Simulation summary

- GaAl₃As₄ in P4̄3m, -2.25% (111) biaxial strain: PBE+D3(BJ) cell volume per atom 22.1 Å³ per atom
- In₄P₂NSb in Pmm2: PBE cell volume per atom 25.6 Å³ per atom
- hexagonal close-packed lutetium: PBE cell volume per atom 28.9 Å³ per atom; vs expt.: volume 29.50 Å³/atom (diffraction)
- antifluorite lithium selenide, +0.5% (110) biaxial strain: SevenNet-l3i5 (machine-learned potential) cell volume per atom 18.7 Å³ per atom; vs expt.: unstrained Li2Se (Fm-3m): volume 18.05 Å³/atom (diffraction)
- MgTi in Pm3̄m: MACE-MPA-0 (machine-learned potential) cell volume per atom 19.2 Å³ per atom
- CdRbSb in P4/nmm, +2.4% (001) biaxial strain: optB88-vdW cell volume per atom 35.3 Å³ per atom
- strontium titanium oxide in P4mm: PBEsol cell volume per atom 11.9 Å³ per atom; vs expt.: SrTiO3 (Pm-3m): volume 11.91 Å³/atom (diffraction)
- GaLiSSe in P6̄m2: PBE+D3(BJ) cell volume per atom 22.1 Å³ per atom
- SeS in P1, P1 order with 67% unlike pairs: PBEsol+D3 cell volume per atom 21.9 Å³ per atom
- ferric oxychloride in P2/c, under uniaxial strain of +1% in the [100] direction: rev-vdW-DF2 cell volume per atom 16.0 Å³ per atom; vs expt.: unstrained FeOCl (Pmmn): volume 16.47 Å³/atom (diffraction)
- VTa₂C₃ in Immm: MACE-MPA-0 (machine-learned potential) cell volume per atom 10.6 Å³ per atom
- silicon carbide in R3̄m, under uniaxial strain of -0.8% in the [112̄0] direction: GFN1-xTB (tight binding) cell volume per atom 11.6 Å³ per atom; vs expt.: unstrained SiC (R3m): volume 10.36 Å³/atom (diffraction)
- LaYAl2O6 in Imm2: PET-OMAD-S (machine-learned potential) cell volume per atom 10.6 Å³ per atom
- BCT-zinc(II) oxide, at 4.5 gigapascals: LDA cell volume per atom 11.5 Å³ per atom; vs expt.: ZnO (P63mc) at ambient pressure: volume 11.80 Å³/atom (diffraction)
- Zr₂BaSrO₆ in Amm2: rigid-ion Morse (force field) (remark: doubtful) cell volume per atom 14.6 Å³ per atom
- Sr₂GeMnO₆ in P3̄m1: PBEsol (remark: not the ground state) cell volume per atom 12.4 Å³ per atom